compound, symmetry, lab value, method, remark, result
HoPO₄, No. 141, "a = 6.877, c = 6.018 Å (diffraction)", RPBE, -, a 7.036 Å; c-axis lattice parameter 6.066 Å
akermanite Ca₂MgSi₂O₇, -, "formation enthalpy -3864.8 kJ/mol (akermanite, 298.15 K)", rev-vdW-DF2, -, ΔHf -3.12 eV/atom
Zn₂MoO₄(SeO₃), No. 4, -, revTPSS, -, a 5.210 Å; b-axis length 8.506 Å; c-axis lattice parameter 7.086 Å; unit cell parameter beta 98.31 degrees
chalcopyrite AgGaSe₂, -, "a = 5.98 Å (chalcopyrite, 300 K)", LAK, -, a 6.165 Å; c-axis lattice parameter 11.113 Å
B2 TmCd, -, -, MS2, -, elastic stiffness constant C33 88.3 GPa; elastic stiffness constant C44 51.8 GPa; elastic stiffness constant C66 51.8 GPa
Mg2Si, Fm-3m, "zone-centre TO phonon 271 cm⁻¹ (300 K, dispersive Fourier reflection spectroscopy)", DFT (r2SCAN), -, zone-centre transverse optical phonon frequency 284 1/cm
NiTa2O6, P42/mnm, -, DFT (PBE), -, longitudinal sound velocity 6.00 km/s; S-wave velocity VS 3.21 km/s; Debye temperature (ΘD) 463 K
rock-salt TmAs, Fm-3m, "formation enthalpy -72.8 kcal/mol, or -1.58 eV/atom (NaCl structure)", PBE0, -, ΔHf -1.74 eV/atom
PbO-type FeTe, -, FeTe (P63/mmc): volume 17.67 Å³/atom (diffraction), revPBE+D3, -, atomic volume 19.8 Å³ per atom
ZnCr₂O₄, No. 227, "highest zone-centre phonon 684 cm⁻¹ (cubic normal spinel, powder, 300 K, Raman)", revPBE, without LO-TO splitting, highest phonon wavenumber at q = 0 (without LO–TO splitting) 630 1/cm
Ta₄AlC₃, No. 194, "bulk modulus 261 GPa (powder, anvil cell compression)", BLYP, -, bulk elastic modulus 217 GPa
scheelite-type CaMoO4, I41/a, -, r²SCAN+D4, the highest polar mode's, zone-centre transverse optical phonon frequency 800 1/cm